DFT results

Crystal, Symmetry, Case, Theory, Remark, Result, experiment
Cs3MnO4, I-42m, -, rSCAN, doubtful, directional harmonic mean hole mass ⟨1/mh*⟩⁻¹ 3.665 m0, -
Mo, Im-3m, -1.2% uniaxial strain along [001], spline MEAM (force field), -, V/N 16 Å³/atom, unstrained Mo (Im-3m): volume = 15.57 Å³/atom (diffraction)
Ni3Te4, R-3m, at 10 GPa, PBEsol, -, V/N 18 Å³/atom, -
LuNbN2, P63/mmc, -, PBEsol, -, V/N 11 Å³/atom, -
Mn4FeIr3, "I4/mmm, #139", -, r2SCAN-L, -, net spin moment 1.9 μB/atom, -
Na2BeSnP2, P3m1, -, r2SCAN, -, E_f -0.5 eV/atom, -
Li5BiO5, "C2/m, #12", -, PBEsol+D3(BJ), doubtful: it includes the strain energy of another functional's geometry, E_f -1.7 eV/atom, -
InGa3Sb2As2, "P3m1, #156", +1.2% uniaxial strain parallel to [1-100], SG4, -, V/N 27 Å³/atom, -
Cr2HgN, "Pmmn, #59", -, PET-OMat-S (machine-learned potential), -, E_f -0.1 eV/atom, -
Ag2NiAu, "P4/mmm, #123", external pressure of 1.5 GPa, HISS+SOC, -, V/N 15 Å³/atom, -
C2H5N3S3, "Cc, #9", -, HSE06+D3, -, theoretical density 1.733 g/cc; mean nearest-neighbour distance 1.215 Å; lattice parameter a 11.48 Å; lattice parameter b 3.903 Å; cell parameter along the c axis 14.33 Å; conventional unit-cell parameter β 93.27 deg, -
CoNiV2Sb4, "P-3m1, #164", -0.75% equibiaxial strain in (0001), r2SCAN, -, V/N 18 Å³/atom, -